DFT results

KTeSe in I-42d, No. 122 was studied in r2SCAN, where its volume per atom equals 36.5 A^3/atom. Within r2SCAN, SrNbO2N in I4cm is found to have a volume per atom of 13.4 A^3/atom. Within r2SCAN+rVV10, Mg4GeTe5 in I-4, No. 82 is found to have a volume per atom of 34.2 A^3/atom. Within HSE06, Li2AgSb in Fm-3m is found to have a volume per atom of 17.6 A^3/atom. As measured, Li2AgSb (F-43m) has a volume of 17.83 Å³/atom (diffraction). Within r2SCAN+rVV10, Lu2Te7 in C2/m, No. 12 is found to have a volume per atom of 33.4 A^3/atom. Within PBE, Ir4PtBe7 in P4/mmm, No. 123 is found to have a volume per atom of 10.6 A^3/atom. wurtzite-stannite Cu2CdGeS4 in Pmn21 was studied in r2SCAN+rVV10, where its volume per atom equals 19.5 A^3/atom. Measurements on it find a volume of 19.85 Å³/atom (diffraction). LiPd2B in R-3m, No. 166 was studied in r2SCAN, where its volume per atom equals 13.8 A^3/atom. Within r2SCAN+rVV10, AgFe2GaTe4 in I-42m, No. 121 is found to have a volume per atom of 28.8 A^3/atom. ZnInPO4 in Pna21, No. 33 was studied in r2SCAN+rVV10, where its volume per atom equals 14.7 A^3/atom. CaAlH in P4/nmm, No. 129 was studied in r2SCAN, where its volume per atom equals 19.6 A^3/atom. KNa2HS2 in P63mc, No. 186 was studied in r2SCAN, where its volume per atom equals 23.3 A^3/atom.